First-principles data

Compound & Symmetry & Case & Theory & Remark & Result & experimental value \\
\hline
Ru5Rh2 & C2/m & Au substituting for Rh, 1 in 10 & r²SCAN & - & lattice parameter a 8.901 Å; lattice parameter b 2.682 Å; c 8.068 Å; mean dopant-site bond length (CN = 12) 2.744 Å; atomic volume change ΔΩ/Ω$_{0}$ 0.741 % & - \\
CuAu-ordered Ga$_{2}$SbAs & - & - & PBE+D3(BJ) & - & computed band gap 0.00 eV & GaAs0.5Sb0.5 (alloy, F-43m): band gap 0.81 eV \\
HfTiSi$_{2}$ & Pmn2$_{1}$ & - & PBE & - & cell volume per atom 16.1 Å³/atom & - \\
chalcopyrite ZnGeAs2 & I-42d & neutral As vacancy, 32-atom cell, from the pure elements & LDA & doubtful: it includes the strain energy of another functional's geometry & E$_{f}$ 2.19 eV & - \\
InGa$_{3}$Sb$_{4}$ & Amm2 & - & PBE & - & lattice parameter a 4.463 Å; lattice parameter b 8.935 Å; c 12.62 Å & - \\
rock-salt CaO & Fm$\bar{3}$m & - & PBE & - & cell volume per atom 14.1 Å³/atom & volume 13.97 Å³/atom (293 K, diffraction) \\
NaAuTe & P6$_{3}$/mmc & - & PBE & - & lattice parameter a 4.704 Å; c 8.703 Å; crystal density 6.921 g cm⁻³; avg. NN distance r$_{NN}$ 2.970 Å; min. internuclear distance 2.716 Å & a = 4.567, c = 8.483 Å (diffraction) \\
CsCl & Pm$\bar{3}$m & - & LDA & - & computed band gap 4.99 eV & band gap 8.0 eV \\
monoclinic InSe & - & 2D sheet, 1 layer thick & PBE+D3(BJ) & - & cleaving energy 0.46 J m-2 & - \\
Hf$_{3}$ZrCN$_{3}$ & R3m & - & PBE & - & electronic DOS in a window of about ±0.4 eV centered on the Fermi energy 0.267 states/eV per atom & - \\
(11$\bar{2}$0)-oriented GaAlN$_{2}$ surface & R3m & 7.8 Å thin film & LDA & - & CBM depth below vacuum 3.95 eV & - \\
In2Al2PAs3 & Cm & (010) surface, 8.2 Å film & HSE06@PBE & - & computed minimum direct band gap 2.164 eV & - \\
Al$_{6}$As$_{4}$BiSb & C222 & - & LAK & - & hole conductivity effective mass (directional harmonic mean) 0.234 m_0 & - \\
(11$\bar{2}$0)-oriented ScAlCTe surface & R3m & 7.6 Å thin film & PBEsol & - & avg. NN distance r$_{NN}$ 2.112 Å; film thickness measured between the outermost atomic centers 6.797 Å; min. internuclear distance 1.847 Å & - \\
Mo$_{2}$S$_{3}$Te & Cm & - & r²SCAN+D3(BJ) & - & lattice parameter a 13.17 Å; lattice parameter b 3.260 Å; c 11.20 Å; crystal density 5.786 g cm⁻³; avg. NN distance r$_{NN}$ 2.446 Å; cell angle beta (conventional cell) 97.09 ° & - \\
WMoIrCoCu$_{4}$ & Amm2 & - & LDA & - & electronic DOS in a window of about ±0.4 eV centered on the Fermi energy 0.917 states/eV per atom & - \\
CaCd$_{5}$O$_{6}$ & C2/m & sulfur-for-oxygen substitution ($\mathrm{S_{O}}$) (next to 2 Ca and 4 Cd), substitution level 1/12 & rev-vdW-DF2 & - & computed energy separation between the highest filled and lowest empty states 0.018 eV & - \\
Pt$_{2}$CuIn & P4/mmm & tin-for-indium substitution ($\mathrm{Sn_{In}}$), Sn doping level: 25% & LDA & - & electronic DOS in a window of about ±0.4 eV centered on the Fermi energy 0.265 states/eV per atom & - \\
ScTaReZn & F$\bar{4}$3m & neutral missing zinc atom ($\mathrm{V_{Zn}}$), 32-site supercell & PBEsol & - & average outward displacement of the defect's nearest neighbors -0.094 Å; greatest distance moved by any host atom 0.131 Å & - \\
Fe3NiAsP & Pmn21 & - & PBEsol & - & electronic DOS in a window of about ±0.4 eV centered on the Fermi energy 0.840 states/eV per atom; spin polarisation in the vicinity of the Fermi level -45.88 %; largest single-site spin moment (m$_{max}$) 1.688 μ_B; mixing enthalpy with respect to Pmn21 Fe$_{3}$NiP$_{2}$ and Pmn21 Fe$_{3}$NiAs$_{2}$ 5.893 meV atom⁻¹ & - \\
(10$\bar{1}$0)-oriented wurtzite SiGe surface & - & 10.2 Å slab, dangling bonds saturated with H & SCAN & - & computed minimum direct band gap 1.052 eV & - \\
W$_{2}$SeTe$_{3}$ & C2/m & 2D sheet, 2L & rev-vdW-DF2 & - & computed band gap 1.02 eV & - \\
BaYbPBr & R3m & - & PBE & - & m$_{e}$* 0.48 m_0 & - \\
GeBi$_{2}$Te$_{4}$ & R$\bar{3}$m & 2D sheet, 2L & rev-vdW-DF2 & - & computed band gap 0.62 eV & bulk GeBi2Te4 (R-3m): optical gap 0.23 eV (298 K) \\
Zr2TiSnN4Cl4 & Fmm2 & Sb substituting for Zr, 1 in 6 & vdW-DF-C09 & - & computed largest spacing between adjacent energy levels near the Fermi level 0.865 eV; computed energy separation between the highest filled and lowest empty states 0.000 eV & - \\
GeSiO4 & C2221 & (110) surface, 5.1 Å film & PBE & - & surface energy γ 0.56 J m-2 & - \\
(001)-oriented MnAu$_{2}$ surface & I4/mmm & 8.7 Å thin film & PBE & - & electronic DOS in a window of about ±0.2 eV centered on the Fermi energy 0.572 states/eV per atom; spin polarisation in the vicinity of the Fermi level -36.44 %; largest single-site spin moment (m$_{max}$) 4.052 μ_B & - \\
Si$_{3}$Ge & P$\bar{4}$m2 & - & Tersoff (force field) & - & θ$_{D}$ from the mean sound velocity 499.8 K & - \\
Bi$_{2}$As$_{2}$Se$_{3}$Te$_{3}$ & - & 2D sheet & HSEsol & - & computed band gap 1.38 eV & - \\
(11$\bar{2}$0)-oriented Cd$_{2}$HgS$_{2}$Se surface & P3m1 & 8.6 Å thin film & HSE06@PBE & - & ionization potential (IP) 6.39 eV & - \\
(010)-oriented Ag$_{2}$CuAl surface & Cm & 7.4 Å thin film & PET-OMat-S (machine-learned potential) & - & surface energy γ 1.14 J m-2 & - \\
TaNbO5 & P21/m & (010) surface, 7.7 Å film & HSE06@PBE & - & CBM depth below vacuum 3.31 eV & - \\